hybrid DFT (HSE06) predicts that Ca3In2As4 (space group C2/m) has a computed energy gap of 0.86 eV.
When SrNbNO2 (alloy, I4/mcm) is measured, the band gap is 1.9 eV (optical absorption edge). DFT (r2SCAN) predicts that SrNbNO2 (space group P4/mmm) has a computed energy gap of 0.24 eV.
HSEsol gives AgZnGaSe3 (space group Cm, monoclinic) (+1% uniaxial strain along [010]) a computed energy gap of 0.95 eV.
hybrid DFT (HSE06) gives La2Cu2AlInGa4 (space group Pmm2, orthorhombic) (+1.5% biaxial strain in the (100) plane, other dimensions held) a computed energy gap of 0.00 eV.
DFT-PBEsol predicts that Zr3NbCN3 (space group Amm2, orthorhombic) has a computed energy gap of 0.00 eV.
In experiments on CdGa2S2Se2 (phase not stated), the band gap is 2.67 eV (300 K, direct, absorption). LC-ωPBE gives CdGa2S2Se2 (space group P1, triclinic) a computed energy gap of 7.73 eV.
hybrid DFT (HSE06) predicts that RuGe2 (space group Cmce, orthorhombic) has a computed energy gap of 0.00 eV.
hybrid DFT (HSE06) gives Na2Sc2As2O (space group I4/mmm, tetragonal) (+3.6% uniaxial strain along [001], other dimensions held) (remark: doubtful) a computed energy gap of 0.28 eV.